* cubic lutetium dihydride: r²SCAN volume per atom 10.4 Å³ per atom [observed: volume 10.62 Å³/atom (diffraction)]
* europium hexaboride [No. 221]: optB88-vdW formation energy from the elements -0.52 eV/atom
* full-Heusler Ru2TiSi: B3LYP lattice constant a 6.006 Å [observed: a = 5.96 Å (L2_1, powder, XRD Rietveld refinement)]
* NaB15 [Imma]: revTPSS lattice constant a 5.822 Å, b lattice parameter 10.256 Å, c 8.380 Å [observed: a = 5.847, b = 10.298, c = 8.415 Å (diffraction, on the paper's own axes)]
* inverse spinel nickel ferrite [No. 74]: r2SCAN+D3 (remark: D3 may have made this false) isotropic shear modulus 72.7 GPa, isotropic Young's modulus 195 GPa, effective isotropic Poisson ratio 0.341 [observed: NiFe2O4 (Fd-3m): Young's modulus 180 GPa, Poisson's ratio 0.327 (polycrystal, 298 K); NiFe2O4 (trevorite, Fd-3m): shear modulus 71.3 GPa (ultrasonic)]
* Eu3Sb4S9 [No. 62]: r²SCAN volume per atom 24.6 Å³ per atom [observed: volume 24.77 Å³/atom (diffraction)]
* inverse spinel CuFe2O4 [Imma]: RPBE lattice constant a 5.821 Å, b lattice parameter 5.832 Å, c 9.139 Å
* 3R-LaCuO2: RPBE frequency of the highest optical mode at Γ with LO–TO splitting 642 cm-1
* lacunar spinel AlV4S8 [No. 216]: r2SCAN+D3 V spin magnetic moment ms 1.15 Bohr magnetons
* Ti3GeC2 [P63/mmc]: r2SCAN, harmonic (remark: the same as without the splitting, since it is a metal in r²SCAN) frequency of the highest optical mode at Γ with LO–TO splitting 675 cm-1
* LaNi [Cmcm]: r2SCAN+rVV10 volume per atom 22.3 Å³ per atom
* ferberite (FeWO4) [P2/c]: r2SCANh calculated minimum direct energy gap 1.66 eV
* Ti2Ga intermetallic [No. 194]: HSEsol lattice constant a 4.479 Å, c 5.426 Å [observed: a = 4.51 Å (NiAs type)]
* AuCu3-type LuPt3: vdW-DF2 formation energy from the elements -1.07 eV/atom
* cubic thallium manganese chloride: GGA-PBEsol (remark: in its own antiferromagnetic order) net magnetization 0.00 μB/atom
* rocksalt chromium nitride [No. 225]: r²SCAN isotropic shear modulus 194 GPa, isotropic Young's modulus 468 GPa, effective isotropic Poisson ratio 0.209, C11 608 GPa, C12 97.7 GPa, C13 97.7 GPa [observed: Young's modulus 400 GPa (B1-NaCl); CrN (Fm-3m): Poisson's ratio 0.22 (film), C11 540 GPa (film, X-ray diffraction strain analysis of a polycrystalline coating)]